Simulation summary

* baddeleyite-type TiO₂ (P2₁/c), at 16 GPa: DFT (PBEsol) lattice constant a 4.625 Å, lattice constant b 4.838 Å, lattice constant c 4.795 Å, density 5.006 g/cm³, mean distance to the nearest neighbour 1.910 Å, shortest distance from Ti to its first shell of neighbours 1.881 Å [experiment: TiO2 (akaogiite, P21/c) at ambient pressure: density = 4.72 g/cm³]
* MoN (P6₃mc), at 8 GPa: DFT (PBE) lattice constant a 2.916 Å, lattice constant c 6.245 Å, density 7.943 g/cm³, mean distance to the nearest neighbour 1.969 Å, mean distance from the Mo site to its 4 nearest neighbours 2.023 Å [experiment: MoN (hexagonal) at ambient pressure: density = 9.2 g/cm³ (298 K)]
* Sn₃Ge₅ (P3m1): DFT (PBEsol) lattice constant a 4.226 Å, lattice constant c 14.03 Å, density 5.506 g/cm³, mean distance to the nearest neighbour 2.572 Å
* Se (C2/m), at 6 GPa: DFT (r2SCAN) lattice constant a 6.590 Å, lattice constant b 3.700 Å, lattice constant c 5.169 Å, density 6.245 g/cm³, mean distance to the nearest neighbour 2.620 Å, shortest distance from Se to its first shell of neighbours 2.602 Å [experiment: Se (metallic, P3121) at ambient pressure: density = 4.79 g/cm³ (298 K)]
* rhombohedral BiFeO₃ (R3c): DFT (PBE) (remark: not the ground state) lattice constant a 5.561 Å, lattice constant c 13.85 Å, density 8.400 g/cm³, mean distance to the nearest neighbour 2.056 Å, shortest distance from O to its first shell of neighbours 1.981 Å, longest distance from O to its first shell of neighbours 2.052 Å [experiment: a = 5.571, c = 13.868 Å (rhombohedrally distorted perovskite, single crystal, 300 K, hexagonal setting, single-crystal X-ray diffraction), density = 8.33 g/cm³ (rhombohedral R3c, powder, X-ray density, XRD Rietveld)]
* Cd₂AlNbS₆ (R3), under biaxial strain of -0.75% in the (112̄0) plane: DFT (PBE) lattice constant a 6.361 Å, lattice constant c 18.23 Å, density 4.162 g/cm³, mean distance to the nearest neighbour 2.407 Å, shortest distance from Al to its first shell of neighbours 2.390 Å, longest distance from Al to its first shell of neighbours 2.487 Å
* MgZnW2O8 (P2): DFT (PBEsol) lattice constant a 4.683 Å, lattice constant b 5.698 Å, lattice constant c 4.930 Å, density 7.389 g/cm³, mean distance to the nearest neighbour 1.881 Å, β of the conventional cell 90.50 °
* MoFe₂Al (I4/mmm), under biaxial strain of +2.25% in the (001) plane: DFT (PBEsol) lattice constant a 4.231 Å, lattice constant c 5.602 Å, density 7.770 g/cm³, mean distance to the nearest neighbour 2.537 Å, shortest distance from Fe to its first shell of neighbours 2.537 Å, longest distance from Fe to its first shell of neighbours 2.537 Å
* AlBiO₃ (R3̄), under biaxial strain of +2.4% in the (0001) plane: PBE+D3(BJ) lattice constant a 5.156 Å, mean distance to the nearest neighbour 1.971 Å, shortest distance from Bi to its first shell of neighbours 2.126 Å, longest distance from Bi to its first shell of neighbours 2.126 Å
* PdS₂ (Pbca), -3% axial strain in the [001] direction: PBE+D3(BJ) lattice constant a 5.552 Å, lattice constant b 5.608 Å, lattice constant c 6.867 Å, density 5.298 g/cm³, longest distance from S to its first shell of neighbours 2.354 Å [experiment: PdS2 (Pbca): a = 5.46, b = 5.541, c = 7.531 Å (powder, on the paper's own axes); unstrained PdS2 (Pbca): density = 4.75 g/cm³]
* Sc₅Ni₄Si₂P₄ (Immm): DFT (PBE) lattice constant a 3.807 Å, lattice constant b 8.969 Å, lattice constant c 13.03 Å
* Zn4Sn2SiGeO12 (R3): DFT (PBE) lattice constant a 5.168 Å, lattice constant c 27.21 Å, density 6.268 g/cm³, mean distance to the nearest neighbour 1.924 Å, shortest distance from Zn to its first shell of neighbours 1.987 Å, longest distance from Zn to its first shell of neighbours 2.026 Å
* V₄Mn₂O₉F₃ (Amm2): PBE+U lattice constant a 9.144 Å, lattice constant b 6.352 Å, lattice constant c 6.715 Å
* KPdFeF₅ (Imma): PBE+U lattice constant a 6.358 Å, lattice constant b 7.442 Å, lattice constant c 10.84 Å
* W₂MoO₉ (Cmmm), under biaxial strain of +2.25% in the (001) plane: DFT (PBE) lattice constant a 7.627 Å, lattice constant b 13.18 Å, lattice constant c 3.819 Å, density 5.255 g/cm³, mean distance to the nearest neighbour 1.930 Å, shortest distance from Mo to its first shell of neighbours 1.910 Å
* hexagonal ReB2 (P63/mmc): DFT (PBEsol) lattice constant a 2.895 Å, lattice constant c 7.464 Å, density 12.74 g/cm³, mean distance to the nearest neighbour 1.955 Å [experiment: a = 2.899, c = 7.475 Å (powder, 300 K, X-ray diffraction), density = 12.669 g/cm³ (X-ray)]
* HfZr₃O₈ (P4̄m2), under biaxial strain of -1.6% in the (001) plane: DFT (PBEsol) lattice constant a 3.522 Å, lattice constant c 10.42 Å, density 7.454 g/cm³, mean distance to the nearest neighbour 2.056 Å, shortest distance from Zr to its first shell of neighbours 2.057 Å, longest distance from Zr to its first shell of neighbours 2.059 Å
* MnFe₇ (P2/m): DFT (PBE) lattice constant a 2.451 Å, lattice constant b 4.019 Å, lattice constant c 9.320 Å, density 8.093 g/cm³, mean distance to the nearest neighbour 2.442 Å, β of the conventional cell 94.97 °
* Ta₃TiC₄ (Cmmm): DFT (r2SCAN) lattice constant a 6.273 Å, lattice constant b 8.880 Å, lattice constant c 3.138 Å, density 12.14 g/cm³, mean distance to the nearest neighbour 2.213 Å
* PtNiSi₂ (Pmn2₁), under biaxial strain of -3.6% in the (010) plane: DFT (PBE) lattice constant a 3.395 Å, lattice constant b 5.623 Å, lattice constant c 5.627 Å, density 9.584 g/cm³, mean distance to the nearest neighbour 2.338 Å, shortest distance from Ni to its first shell of neighbours 2.316 Å
* WMoS₂Te₂ (Pm): PBE+D3(BJ) lattice constant a 6.008 Å, lattice constant b 3.277 Å, lattice constant c 13.04 Å, density 7.757 g/cm³, mean distance to the nearest neighbour 2.520 Å, β of the conventional cell 92.19 °
* HoCrP₂ (P4/nmm): DFT (PBE) lattice constant a 3.682 Å, lattice constant c 9.849 Å
* YTaO₄ (P4̄m2), at 4.5 GPa: DFT (PBEsol) lattice constant a 3.535 Å, lattice constant c 5.276 Å, density 8.406 g/cm³, mean distance to the nearest neighbour 2.095 Å [experiment: YTaO4 (phase not stated) at ambient pressure: density = 7.5 g/cm³ (Nb-activated phosphor)]
* Na₂FeO₃ (Cmc2₁): DFT (PBEsol) lattice constant a 10.22 Å, lattice constant b 6.484 Å, lattice constant c 5.061 Å, density 2.966 g/cm³, mean distance to the nearest neighbour 1.928 Å